DFT results

1. In2Ga4AlP7 (Imm2): PBE (remark: doubtful: it includes the strain energy of another functional's geometry) formation enthalpy -0.37 eV/atom
2. WMoS4, nanosheet, +1% uniaxial strain in its plane, at right angles to a shortest lattice vector: r2SCAN E_vac − E_VBM 5.96 eV
3. TiGeO4 (Cmmm): HSE06 theoretical band gap 2.70 eV
4. CdZnSe2 (P3m1), +1.5% uniaxial strain along [0001]: PBEsol me* 0.06 m₀
5. GaAlO3 (R3c): PET-OMat-S+D3(BJ) (machine-learned potential) mean atomic volume 9.2 Å3/atom
6. AlB2N3 (P63mc), -0.5% biaxial strain in the (0001) plane: PET-MAD-S 1.6 (machine-learned potential) mean atomic volume 7.3 Å3/atom
7. CdZnTe2 (R3m), -2% biaxial strain in the (0001) plane: bond-order (force field) (remark: without LO-TO splitting) top zone-centre optical mode 233 cm^-1
8. CdC6 (P6/mmm), at 1.5 GPa: PBE mean atomic volume 15.4 Å3/atom
9. HfZrBi2Br2, nanosheet: vdW-DF-cx vacuum work function 4.40 eV
10. ZrSi5Ge5C (Cm): PET-OMAD-S (machine-learned potential) formation enthalpy 0.05 eV/atom
11. TiSiO4 (Cmmm), +1% uniaxial strain along [001]: PBE0 theoretical smallest direct gap 3.353 eV
12. HgZnS2 (R3m): PET-OMat-S (machine-learned potential) lowest optical phonon frequency at Γ (imaginary shown as negative) 41.44 cm^-1
13. Zr3Ti2O10 (I4/mmm), at 4.5 GPa: MACE-MPA-0 (machine-learned potential) mean atomic volume 10.5 Å3/atom
14. Li2GeTeO6 (R3), +2% biaxial strain in the (0001) plane, other dimensions held: PBE+D3(BJ) mh* (harmonic average over directions) 2.334 m₀
15. TaW2Mo2C5 (P-6m2), P-6m2 order with 7% unlike pairs: PBEsol formation enthalpy -0.24 eV/atom
16. CrZrCN (P4/mmm), on the lattice of VZrCN: PBEsol net magnetization 0.63 Bohr magnetons per atom
17. W2CSi (P-6m2): r2SCAN incompressibility 298 GPa
18. Rb5CuSe3 (P-62m), +3% biaxial strain in the (11-20) plane: r2SCAN (remark: without LO-TO splitting) top zone-centre optical mode 180 cm^-1
19. TaTi3Si3Ge (Pmm2): r2SCAN density of states N(E) averaged over approximately EF ± 0.2 eV 0.533 states/eV per atom
20. GeSi3O8 (C2/m), +0.5% biaxial strain in the (001) plane: PBEsol longest center-to-vertex distance in the O coordination polyhedron 1.901 Å, ε⊥ (normal to the (001) plane) -0.478 %
21. CdZn3S3Se (P3m1): vdW-DF elastic constant C13 28.58 GPa, elastic constant C33 97.50 GPa, elastic constant C44 19.93 GPa, Poisson's ratio (Hill) 0.295, polycrystalline longitudinal sound velocity 4.343 km s⁻¹, shear sound speed (polycrystalline) 2.342 km s⁻¹
22. C11b NbSi2 (I4/mmm), -0.5% biaxial strain in the (001) plane: LDA mean atomic volume 14.2 Å3/atom; vs experiment: unstrained NbSi2 (P6222): volume 14.60 Å³/atom (diffraction)
23. In2AlAs3 (Pm), +2.4% uniaxial strain along [100], other dimensions held: PBE (remark: doubtful: the gap is so narrow that the bands may be crossed or inverted) theoretical band gap 0.09 eV
24. Si2CN4 (Aea2), +3.6% biaxial strain in the (001) plane: GFN1-xTB (tight binding) mean atomic volume 15.0 Å3/atom
25. RuAg (Cmmm), at 9 GPa: PBEsol mean atomic volume 14.5 Å3/atom
26. TaPtGe (P4/nmm), at 4 GPa: LDA (VWN) density of states N(E) averaged over approximately EF ± 0.2 eV 0.666 states/eV per atom
27. WMoTe4 (P-6m2), at 2 GPa: HSE06@PBE theoretical smallest direct gap 1.497 eV
28. CaCNi3 (Pm-3m): PBE crystallographic density Dx 6.110 g/cm3, nearest-neighbor distance averaged over all atoms 2.143 Å, a 3.958 Å, mean Ca-site bond distance (CN = 12) 2.799 Å
29. Hg11Ga4P4Cl16 (C2/m), +2% uniaxial strain along [001]: LDA (remark: doubtful) mh* (harmonic average over directions) 2.958 m₀
30. AlSb (Cmcm): PBEsol formation enthalpy 0.00 eV/atom; vs experiment: AlSb (cubic, F-43m): formation enthalpy -50.2 kJ/mol (298 K)
31. Hf2ZrTiO8 (Cm): r2SCAN mean atomic volume 13.4 Å3/atom
32. Al3As2Sb (I-4m2), +1% biaxial strain in the (001) plane: PET-OMAD-S (machine-learned potential) strain energy per atom 1.229 meV atom⁻¹, average in-plane stress (tensile positive) 0.794 GPa